Simulation summary

formula & symmetry & case & method & remark & result & experiment \\
\hline
MnNiAlSn & F-43m & - & PBEsol & - & density of states within about 0.2 eV of the Fermi level 0.686 states/eV per atom; mean Fermi velocity 2.995 10⁵ m/s; spin polarisation near the Fermi level -57.82 %; largest spin moment on one atom 3.337 μB & - \\
MnCoGe & P6_3/mmc & +1% biaxial strain in the (0001) plane & PBEsol & - & density of states within about 0.2 eV of the Fermi level 0.782 states/eV per atom; spin polarisation near the Fermi level -9.57 %; largest spin moment on one atom 2.545 μB; energy relative to the unstrained cell 3.180 meV/atom; mean in-plane stress, positive in tension 4.549 GPa & MnCoGe (hexagonal Ni2In-type, P63/mmc): ordered moment 2.4 μB (for Mn, NMR) \\
Ba2ZrFeO6 & Fm-3m & at 6 GPa & r2SCAN & doubtful: the run may have ended in a false, metastable or unconverged electronic or spin state & density of states within about 0.2 eV of the Fermi level 0.394 states/eV per atom; spin polarisation near the Fermi level -99.88 %; largest spin moment on one atom 1.747 μB & - \\
WTi4C5 & R-3m & - & PBE & - & density of states within about 0.2 eV of the Fermi level 0.245 states/eV per atom & - \\